Within r²SCAN, V2FeBe3 (P63/mmc) is found to have a largest atomic magnetic moment of 2.05 μB, a spontaneous magnetization of 0.00 T, an absolute spin polarisation at the Fermi level of 0.0 % and a ferromagnetic stabilization energy relative to the lowest competing magnetic order of -30 meV per magnetic atom.
Within r2SCAN+rVV10, lanthanum ruthenium iodide (La2Ru2I) (P63/mmc) (remark: the magnetic order is undecided) is found to have a largest atomic magnetic moment of 0.66 μB, a spontaneous magnetization of 0.10 T, an absolute spin polarisation at the Fermi level of 4 % and a ferromagnetic stabilization energy relative to the lowest competing magnetic order of 0.0 meV per magnetic atom.
Na2LiCrF6 (Fm-3m) was studied in r2SCAN+U, where its largest atomic magnetic moment equals 2.38 μB, its spontaneous magnetization equals 0.00 T and its ferromagnetic stabilization energy relative to the lowest competing magnetic order equals -1 meV per magnetic atom.
Within r²SCAN, Yb3InN (Pm-3m) (remark: the magnetic order is undecided) is found to have a largest atomic magnetic moment of 0.42 μB, a spontaneous magnetization of 0.00 T, an absolute spin polarisation at the Fermi level of 0.0 % and a ferromagnetic stabilization energy relative to the lowest competing magnetic order of -3 meV per magnetic atom.
lithium copper nickel oxide (Li4Cu2NiO5) (C2/m) was studied in r²SCAN, where its largest atomic magnetic moment equals 1.57 μB and its spontaneous magnetization equals 0.00 T.
LuSc2Ru (I-42m) was studied in r²SCAN (remark: the magnetic order is undecided), where its largest atomic magnetic moment equals 0.11 μB, its spontaneous magnetization equals 0.05 T, its absolute spin polarisation at the Fermi level equals 15 % and its ferromagnetic stabilization energy relative to the lowest competing magnetic order equals 3 meV per magnetic atom.
HfFeC2 (Amm2) was studied in r²SCAN, where its largest atomic magnetic moment equals 0.97 μB, its spontaneous magnetization equals 0.00 T, its absolute spin polarisation at the Fermi level equals 0.0 % and its ferromagnetic stabilization energy relative to the lowest competing magnetic order equals -34 meV per magnetic atom.
D019 Fe3Sn (P63/mmc) was studied in r²SCAN, where its largest atomic magnetic moment equals 2.78 μB, its spontaneous magnetization equals 1.64 T, its absolute spin polarisation at the Fermi level equals 33 % and its ferromagnetic stabilization energy relative to the lowest competing magnetic order equals 49 meV per magnetic atom. In the lab, it shows an ordered moment of 2.27 μB (single crystal, for Fe, 2 K, SQUID saturation magnetisation per Fe) and a saturation magnetisation of 1.48 T (300 K).
Within r²SCAN, molybdenum silicide (MoSi) (Pm-3m) (remark: the magnetic order is undecided) is found to have a largest atomic magnetic moment of 0.14 μB, a spontaneous magnetization of 0.08 T, an absolute spin polarisation at the Fermi level of 2 % and a ferromagnetic stabilization energy relative to the lowest competing magnetic order of 1 meV per magnetic atom.
Within r2SCAN+rVV10, Cr1 I1 S1 (F-43m) is found to have a largest atomic magnetic moment of 2.83 μB, a spontaneous magnetization of 0.46 T and a ferromagnetic stabilization energy relative to the lowest competing magnetic order of 5 meV per magnetic atom.
lithium nickel manganese oxide (LiNi2MnO4) (I4/mmm) was studied in r2SCAN+U, where its largest atomic magnetic moment equals 3.48 μB, its spontaneous magnetization equals 0.00 T, its absolute spin polarisation at the Fermi level equals 0.0 % and its ferromagnetic stabilization energy relative to the lowest competing magnetic order equals -35 meV per magnetic atom.
the Mn-Pt compound MnPt2 (Immm) was studied in GGA-PBE, where its largest atomic magnetic moment equals 3.51 μB, its spontaneous magnetization equals 0.00 T, its absolute spin polarisation at the Fermi level equals 0.0 % and its ferromagnetic stabilization energy relative to the lowest competing magnetic order equals -211 meV per magnetic atom.
Within r²SCAN, Ti2Ga (P63/mmc) is found to have a largest atomic magnetic moment of 1.05 μB, a spontaneous magnetization of 0.18 T, an absolute spin polarisation at the Fermi level of 24 % and a ferromagnetic stabilization energy relative to the lowest competing magnetic order of 36 meV per magnetic atom.
the Y-Al compound Y3Al (Pm-3m) was studied in r²SCAN, where its largest atomic magnetic moment equals 0.33 μB, its spontaneous magnetization equals 0.15 T and its absolute spin polarisation at the Fermi level equals 35 %.
Within r2SCAN+U, As2 Mn1 O6 (P-31m) is found to have a largest atomic magnetic moment of 4.34 μB, a spontaneous magnetization of 0.00 T and a ferromagnetic stabilization energy relative to the lowest competing magnetic order of -4 meV per magnetic atom.
titanium tin telluride (TiSnTe) (P4/nmm) was studied in r2SCAN+rVV10 (remark: the magnetic order is undecided), where its largest atomic magnetic moment equals 0.22 μB, its spontaneous magnetization equals 0.03 T, its absolute spin polarisation at the Fermi level equals 18 % and its ferromagnetic stabilization energy relative to the lowest competing magnetic order equals 2.7 meV per magnetic atom.
hafnium iron antimonide (Hf6FeSb2) (P-62m) was studied in r²SCAN, where its largest atomic magnetic moment equals 1.67 μB, its spontaneous magnetization equals 0.09 T, its absolute spin polarisation at the Fermi level equals 26 % and its ferromagnetic stabilization energy relative to the lowest competing magnetic order equals 7 meV per magnetic atom.
Within r2SCAN+rVV10, potassium tin telluride (K2SnTe2) (Immm) (remark: the magnetic order is undecided) is found to have a largest atomic magnetic moment of 0.20 μB, a spontaneous magnetization of 0.04 T, an absolute spin polarisation at the Fermi level of 34 % and a ferromagnetic stabilization energy relative to the lowest competing magnetic order of 1 meV per magnetic atom.
Within r²SCAN, the Ba-Sn-Bi compound Ba6Sn2Bi (P-62m) is found to have a largest atomic magnetic moment of 0.07 μB, a spontaneous magnetization of 0.03 T, an absolute spin polarisation at the Fermi level of 88 % and a ferromagnetic stabilization energy relative to the lowest competing magnetic order of 7 meV per magnetic atom.
lithium uranium oxide (Li3UO4) (I4/mmm) was studied in HSE, where its largest atomic magnetic moment equals 0.81 μB, its spontaneous magnetization equals 0.00 T and its ferromagnetic stabilization energy relative to the lowest competing magnetic order equals -2 meV per magnetic atom.
Within r2SCAN+U, lithium lead manganese fluoride (Li2PbMnF6) (R3) (remark: the magnetic order is undecided) is found to have a largest atomic magnetic moment of 4.27 μB, a spontaneous magnetization of 0.00 T and a ferromagnetic stabilization energy relative to the lowest competing magnetic order of 0.0 meV per magnetic atom.
Within r²SCAN, UCo2B2 (I4/mmm) is found to have a largest atomic magnetic moment of 1.74 μB, a spontaneous magnetization of 0.00 T, an absolute spin polarisation at the Fermi level of 0.0 % and a ferromagnetic stabilization energy relative to the lowest competing magnetic order of -78 meV per magnetic atom.
lithium nickel iron oxide (LiNi2FeO4) (P4/mmm) was studied in r2SCAN+U, where its largest atomic magnetic moment equals 3.96 μB, its spontaneous magnetization equals 0.00 T and its ferromagnetic stabilization energy relative to the lowest competing magnetic order equals -156 meV per magnetic atom.
aluminum chromium oxide (AlCrO3) (R-3) was studied in r2SCAN+rVV10, where its largest atomic magnetic moment equals 2.37 μB, its spontaneous magnetization equals 0.00 T and its ferromagnetic stabilization energy relative to the lowest competing magnetic order equals -100 meV per magnetic atom.